Q: What does r²SCAN+U give for TiW₂O₆ in Pmn2₁?
A: The formation energy is -2.41 eV/atom.

Task: estimate the hybrid DFT (HSE06) result for sodium cuprate(III) in Fd-3m.
Answer: theoretical band gap 1.80 eV

Q: What does DFT (r2SCAN) give for Mn₂Co₄B₃ (311) in Pmma?
A: The work function is 4.79 eV.

Task: estimate the r²SCAN+rVV10 result for nickel selenide (001) in P4/nmm.
Answer: surface energy 0.29 J/m2

Task: estimate the DFT (r2SCAN) result for FeRuGe in Pnma.
Answer: volume 13.4 Å³/atom

Task: estimate the DFT (r2SCAN) result for Lu₂VMnC₃ in Cm (element: C).
Answer: mean screening shift of C 1s -1.39 eV

Task: estimate the DFT (r2SCAN) result for Y₂ScBi₂Te in P6₃/mmc.
Answer: volume 29.6 Å³/atom

Task: estimate the DFT (r2SCAN) result for shandite (Ni₃Pb₂S₂).
Answer: volume 17.8 Å³/atom
Measurements on Ni3Pb2S2 (R-3m) find a volume of 17.51 Å³/atom (diffraction).